Computed values

CuBiH4 [Cmmm, orthorhombic]
functional: LDA
V/N: 10.7 Å^3/atom

WTaN2 [P3m1, trigonal], on the lattice of WMoN2
functional: PBEsol
electronic density of states near the Fermi level (within about 0.2 eV): 0.754 states/eV per atom

Zn4Te2SSe [Amm2, orthorhombic]
functional: PBEsol
calculated band-gap energy: 0.84 eV

Ni3Ag2Cu3Pd4 [P3m1, trigonal]
functional: MACE-MPA-0 (machine-learned potential)
V/N: 14.1 Å^3/atom

ScInNb2S4Se4, sheet, +4% biaxial strain in its plane
functional: r2SCAN
strain-induced change in total energy: 22.26 meV/atom
mean in-plane 2D stress (positive = tensile): 2.204 N/m

MgSbF5 [P2_1/c, monoclinic], +1.6% biaxial strain in the (010) plane, other dimensions held
functional: PET-MAD-S 1.6 (machine-learned potential)
strain-induced change in total energy: 2.149 meV/atom
mean biaxial stress (tension positive): 1.540 GPa

BaPbTi2O6 [Pmm2, orthorhombic], -3% biaxial strain in the (100) plane
functional: MACE-MPA-0 (machine-learned potential)
V/N: 13.5 Å^3/atom

Ba2ZrTiO6 [P4/mmm]
functional: PBE+U
remark: doubtful
hole effective mass (harmonic mean over directions): 1.212 m_e

Mg5ZnO6 [P4/mmm]
functional: r2SCAN
V/N: 9.4 Å^3/atom

zinc-blende aluminum arsenide [F-43m, cubic], -4.5% biaxial strain in the (110) plane
functional: r2SCAN
V/N: 21.6 Å^3/atom
experimental value: unstrained AlAs (F-43m): volume = 22.67 Å³/atom (diffraction)

spinel germanium nitride, +2% biaxial strain in the (111) plane
functional: LDA
strain-induced change in total energy: 13.69 meV/atom
mean biaxial stress (tension positive): 11.52 GPa

Sc2InN3 [P-3m1]
functional: PBE
V/N: 11.9 Å^3/atom

Sn2ZrTiO6 [P4/mmm, tetragonal]
functional: PBEsol
V/N: 13.0 Å^3/atom

In3PSb2 [I4/mmm]
functional: PBEsol
electronic density of states near the Fermi level (within about 0.2 eV): 0.594 states/eV per atom

8H-zinc sulphide [P6_3mc, hexagonal]
functional: PBEsol
m_e*: 0.17 m_e
experimental value: ZnS (phase not stated): electron mass = 0.28 m_e (300 K)

ilmenite zinc metastannate
functional: PBEsol
m_e*: 0.19 m_e

CdZnSSe [R3m, rhombohedral]
functional: Stillinger-Weber (force field)
Voigt–Reuss–Hill shear modulus: 37.58 GPa
Young's modulus E in the Hill approximation: 95.14 GPa
single-crystal elastic constant C11: 119.7 GPa
single-crystal elastic constant C12: 41.05 GPa
single-crystal elastic constant C13: 39.79 GPa
single-crystal elastic constant C33: 128.6 GPa

Ti2Mo5CrN8 [P3m1, trigonal]
functional: PET-OMat-S (machine-learned potential)
V/N: 9.8 Å^3/atom

CoPdPt [P3m1]
functional: r2SCAN
total magnetic moment per atom: 0.91 μB per atom

chromium tribromide, sheet
functional: HSE06
calculated band-gap energy: 2.92 eV

akimotoite (MgSiO3) [R-3], -3% biaxial strain in the (0001) plane
functional: PBE
remark: doubtful
hole effective mass (harmonic mean over directions): 2.726 m_e

Li2PtSb [F-43m]
functional: PBE
V/N: 16.3 Å^3/atom

Cs2HfPCl [P-6m2, hexagonal]
functional: PBEsol
V/N: 38.4 Å^3/atom

LuAl3O6 [R3, rhombohedral], +1.6% uniaxial strain along [1-100]
functional: HSEsol
calculated direct gap E_g,dir: 6.510 eV

MgCoZn8O10 [P3m1, trigonal]
functional: r2SCAN
max. atomic spin moment m_s: 2.640 μ_B

defect chalcopyrite CdGa2Te4 [I-4], +1.2% biaxial strain in the (001) plane
functional: PBEsol
cell parameter a: 6.165 Å
lattice constant c: 11.65 Å
density: 5.718 g cm⁻³
mean nearest-neighbor separation: 2.663 Å
shortest Ga nearest-neighbour distance: 2.637 Å
distance from gallium to the furthest atom in its first coordination sphere: 2.645 Å
experimental value: unstrained CdGa2Te4 (defect chalcopyrite, I-4): a = 6.093, c = 11.81 Å (298 K), density = 5.77 g/cm³

LaSc [P4/mmm, tetragonal], +2% biaxial strain in the (001) plane
functional: PBEsol
remark: without LO-TO splitting
highest Γ-point phonon frequency: 169 cm⁻¹

In4TeSeS2 [P3m1, trigonal]
functional: LDA
remark: doubtful: it includes the strain energy of another functional's geometry
formation energy per atom: -0.48 eV/atom

WMoN2 [P-3m1]
functional: PBEsol
remark: doubtful: the cells may differ in a second way, such as a distortion that only some of them made, so their differences needn't come from the stated change
electronic density of states near the Fermi level (within about 0.4 eV): 0.459 states/eV per atom
relative energy vs. Cm ordering: 9.421 meV/atom

Sn5Si [P-3m1, trigonal]
functional: PET-MAD-S 1.6 (machine-learned potential)
V/N: 32.7 Å^3/atom

hcp magnesium, +2% biaxial strain in the (0001) plane, other dimensions held
functional: PET-OMAD-S (machine-learned potential)
remark: without LO-TO splitting
highest Γ-point phonon frequency: 241 cm⁻¹
experimental value: unstrained Mg (hcp, P63/mmc): highest zone-centre phonon = 7.23 THz (290 K, Γ3+ mode, from force-constant fit to measured phonon data)

MoPtSi [I4mm]
functional: LAK
calculated band-gap energy: 0.00 eV